Simulation summary

crystal & space group & case & lab value & theory & remark & result \\
\hline
trigonal B$_3$GaN$_2$P$_2$ & P3m1, no. 156 & - & - & GFN1-xTB (tight binding) & - & average volume per atom 10.7 Å³ per atom \\
rhombohedral MoN$_2$V & R$\bar{3}$m, no. 166 & - & - & PBE & doubtful & formation enthalpy -0.53 eV per atom \\
rhombohedral zinc tin trioxide & R3c, no. 161 & (0001) in-plane biaxial strain of +3% & unstrained ZnSnO3 (R3c): a = 5.262, c = 14.003 Å (powder) & PBE & - & lattice parameter along the a axis 5.511 Å; c 13.85 Å; D$_{calc}$ 6.347 g/cm3; ⟨d$_{NN}$⟩ 2.065 Å; min. Sn–1NN distance 2.103 Å; maximum first-shell bond length around tin 2.155 Å \\
Co3NiSi8 & R-3m & at 5 GPa & - & PBE & - & DOS near E$_F$ (about ±0.4 eV) 0.264 states/eV per atom \\
monoclinic IrNa$_4$O$_6$Ru & C2, no. 5 & ε_[100] = +1%, uniaxial & - & MACE-MPA-0+D3(BJ) (machine-learned potential) & - & average volume per atom 11.4 Å³ per atom \\
half-Heusler LuPtBi & F-43m & - & - & r²SCAN & - & min. optical phonon freq. at Γ (imag. as negative) 117.7 cm-1 \\
orthorhombic AgLuSe$_2$ & P2$_1$2$_1$2$_1$, no. 19 & ε_[100] = +2.4%, uniaxial & - & PBEsol & - & average volume per atom 23.1 Å³ per atom \\
BaZrIn3Sn3 & P4mm & on the lattice of CaZrIn3Sn3 & - & PBE & - & ⟨d$_{NN}$⟩ 3.175 Å; Ba-site bond length averaged over the 12 nearest neighbours 3.388 Å \\